Computed values

Within r²SCAN, rhombohedral O8SbTi3Zn2 (space group #166) (biaxially strained by -1% in the (10-10) plane) is found to have a c of 16.09 Å, a density of 5.461 g/cm^3, a mean nearest-neighbour distance of 2.017 Å, a minimum distance from Sb to its nearest neighbors of 2.230 Å, a longest Sb bond length in the first coordination shell of 2.235 Å and a lattice strain Δd/d0 of the (10-10) planes of 1.025 %.
rhombohedral F6KRh (space group #148) (biaxially strained by +1% in the (10-10) plane) was studied in r²SCAN, where its c equals 7.272 Å, its density equals 3.724 g/cm^3, its mean nearest-neighbour distance equals 1.987 Å, its minimum distance from K to its nearest neighbors equals 2.789 Å, its longest K bond length in the first coordination shell equals 2.977 Å and its lattice strain Δd/d0 of the (10-10) planes equals -0.946 %. As measured, unstrained F6KRh (R-3) has a = 7.406, c = 7.271 Å (single crystal, 158 K, single-crystal XRD).